Simulation summary

Crystal & Space group & Method & Total magnetic moment per atom [Bohr magnetons per atom] & expt. \\
\hline
hexagonal NiFe & P-6m2 & r2SCAN & 1.68 & NiFe (alloy, Fm-3m): saturation moment per atom 1.64 μB (magnetic induction) \\